First-principles data

compound, symmetry, theory, remark, result, experiment
R3m MoS2(0001) on R-3m AgScO2(0001), -, r2SCAN+rVV10 with HSE06 band edges, -, valence band offset ΔE_v (positive if lower in AgScO₂) -0.496 eV; conduction band offset ΔE_c (positive if lower in AgScO₂) -2.61 eV, -
Im-3m Li(110) on Pm-3m PdCu3(110), -, r2SCAN+rVV10, -, ideal work of separation 2.47 J m-2; minimum atom–atom distance between film and substrate 2.40 angstrom; contact potential difference Φ(Li) − Φ(PdCu₃) -1.11 eV, -
LaOCl on SnS2, -, HSE06 with r2SCAN's spin-orbit shift, -, calculated E_g(SnS₂) 2.46 eV; calculated E_g(LaOCl) 5.90 eV, -
Fm-3m Fe3Si(110) on Pnma GdGaO3(001), -, r2SCAN+rVV10, -, minimum atom–atom distance between film and substrate 2.03 angstrom; interface dipole potential step ΔV 1.01 eV, -
Ni(001) in contact with Sr-terminated orthorhombic perovskite-type SrZrO₃(101), -, r2SCAN+rVV10, this method failed a lab check: a work of adhesion's change between two substrates, ideal work of separation 1.49 J m-2; adhesion work (no more than twice the surface energy of the metal) 1.49 J m-2; contact angle 119 °, -
"Ge₁₋ₓSnₓ (x = 0.0625)/MgS₁₋ₓSeₓ (x = 0.875) interface, pseudomorphic on In₀.₃₁₂₅Ga₀.₆₈₇₅As(110)", -, HSE06 with spin–orbit coupling, this method failed a lab check: barrier for electrons, conduction band offset ΔE_c (positive if lower in Ge₀.₉₃₇₅Sn₀.₀₆₂₅) 0.740 eV, -
Fm-3m Al(110) on P63/mmc InGaO3(11-20), -, r2SCAN+rVV10 with HSE06 band edges, this method failed a lab check: a barrier's change between two metals on one substrate, n-type Schottky barrier height -0.179 eV; p-type Schottky barrier height 3.48 eV, -
ε-GaSe(0001) on top of antifluorite Li₂O(111), -, r2SCAN+rVV10, -, ideal work of separation 0.261 J m-2; minimum atom–atom distance between film and substrate 2.82 angstrom; interface dipole potential step ΔV 0.249 eV, -
trigonal BaSb₂O₆(101̄2)/trigonal CaSb₂O₆(101̄2) interface, -, r2SCAN+rVV10 with HSE06 band edges, -, valence band offset ΔE_v (positive if lower in CaSb₂O₆) -0.168 eV; conduction band offset ΔE_c (positive if lower in CaSb₂O₆) -0.107 eV, -
double-layer Cr₃S₄, -, r2SCAN+rVV10, this method failed a lab check: work of separation, W_sep 0.370 J m-2, -
orthorhombic SrSn(001) on top of cubic PbS(110), -, r2SCAN+rVV10 with HSE06 band edges, this method failed a lab check: a barrier's change between two metals on one substrate, p-type Schottky barrier height 0.276 eV, -
c-BN(110)/cubic InP(110) interface, -, r2SCAN+rVV10 with HSE06 band edges, -, valence band offset ΔE_v (positive if lower in InP) -2.45 eV; conduction band offset ΔE_c (positive if lower in InP) 1.96 eV, -
tetragonal MoO₂(100) on top of rhombohedral MoB₂(101̄4), -, r2SCAN+rVV10, -, ideal work of separation 1.84 J m-2; minimum atom–atom distance between film and substrate 1.45 angstrom; contact potential difference Φ(MoO₂) − Φ(MoB₂) 0.514 eV, -
orthorhombic Ba₂ZnAs₂(010) on top of hexagonal CdS(112̄0), -, r2SCAN+rVV10, -, ideal work of separation 0.999 J m-2; minimum atom–atom distance between film and substrate 2.73 angstrom; interface dipole potential step ΔV -2.89 eV, -
P42/mnm Ti2N(110) on Pbam PbZrO3(011), -, r2SCAN+rVV10, this method failed a lab check: work of separation, ideal work of separation 3.28 J m-2, -
cubic Yb(111) on top of orthorhombic YF₃(101), -, r2SCAN+rVV10 with HSE06 band edges, this method failed a lab check: a barrier's change between two metals on one substrate, n-type Schottky barrier height 1.99 eV; p-type Schottky barrier height 8.32 eV, -
cubic HfO₂(111)/trigonal InSiTe₃(0001) interface, -, r2SCAN+rVV10 with HSE06 band edges, -, valence band offset ΔE_v (positive if lower in InSiTe₃) -2.45 eV; conduction band offset ΔE_c (positive if lower in InSiTe₃) 2.11 eV, -
fcc Cu(111) on top of tetragonal InGaSb₂(100) [zincblende (110)], -, r2SCAN+rVV10, -, minimum atom–atom distance between film and substrate 2.45 angstrom; interface dipole potential step ΔV 0.466 eV, -
cubic ScAl₃(110) on top of cubic TlBr(110), -, r2SCAN+rVV10, -, minimum atom–atom distance between film and substrate 2.89 angstrom; interface dipole potential step ΔV -0.390 eV, -
hexagonal Ho(101̄0) on top of cubic Dy₂O₃(110), -, r2SCAN+rVV10, -, minimum atom–atom distance between film and substrate 2.14 angstrom; interface dipole potential step ΔV 2.16 eV, -
1L-MoₓW₁₋ₓTe₂ (x = 0.75)/1L-In2Se3-oct, -, r2SCAN+rVV10, "unreliable, as it has next to no gap", areal binding energy 15.7 meV/Å²; van der Waals gap 3.62 angstrom; potential step due to the interface dipole -0.307 eV, -
Y3InO6, Ia-3, G0W0 with the Bethe-Salpeter equation (from r2SCAN), -, calculated G0W0+BSE optical gap 4.16 eV; lowest zero-momentum exciton energy E_X (G0W0/BSE) 4.24 eV; calculated binding energy of the exciton associated with the optical gap 0.33 eV, "Y1.5In0.5O3 (alloy, Ia-3): band gap = 4.7 eV (film, UV-vis transmission)"
intermetallic Ta₂Cu, I4/mcm, "r2SCAN+rVV10, for its lowest face", -, surface energy 2.89 J m-2; work function Φ 4.58 eV, -
Ag on Ga2AsSb(001), -, DFT (r2SCAN), -, interfacial energy 0.675 J m-2, -